DFT results

BaAsF in Cmcm, (001) surface, 8.7 Å film
functional: vdW-DF
remark: doubtful
density of states within about 0.2 eV of the Fermi level: 0.294 states/eV per atom

Mg2Ir2Si in P4/mbm
functional: r2SCAN+SOC
volume: 16.2 Å³/atom

wolframite-type ScTaO4 in #13, Mo at the Ta position (Mo_{Ta}), 1 in 4
functional: SCAN
remark: doubtful: it includes the strain energy of another functional's geometry
substitution energy: 3.98 eV

Ca5Mg in #123, (110) surface plane, 5.6 Å film
functional: SevenNet-l3i5 (machine-learned potential)
surface energy: 0.29 J/m2

Ti8Nb in #139, (110) surface plane, 18.4 Å film
functional: DFT (r2SCAN)
surface energy: 1.81 J/m2

CoO8Cl2, Br at the Cl position (Br_{Cl}) in a sheet, 1 in 6
functional: DFT (r2SCAN)
electron affinity: 5.88 eV

Pd2Si in Fm-3m, (311) surface, 11.9 Å film
functional: DFT (r2SCAN)
density of states within about 0.2 eV of the Fermi level: 0.387 states/eV per atom

Ag3Br2Cl2 in #2, (100) surface plane, 7.8 Å film
functional: DFT (PBEsol)
surface energy: 0.21 J/m2

Ca4Au3Bi in #166
functional: vdW-DF-cx
density of states within about 0.4 eV of the Fermi level: 0.507 states/eV per atom

Co2Ge, (100) film, about 7 Å thick, with Ir for the outermost Co
functional: HISS
net magnetic moment: 0.97 μB/atom

SrCuSeF in P4/nmm
functional: hybrid DFT (HSE06)
calculated widest gap near the Fermi level: 2.426 eV
calculated gap between filled and empty levels: 2.426 eV
measured: SrCuSeF (P4/nmm): optical gap = 2.8 eV (at an unstated temperature, by optical transmission, on a film)

KTaO3 in #12, Zr at the Ta position (Zr_{Ta}), 1 in 6
functional: optB88-vdW
remark: doubtful: it includes the strain energy of another functional's geometry
substitution energy: 1.16 eV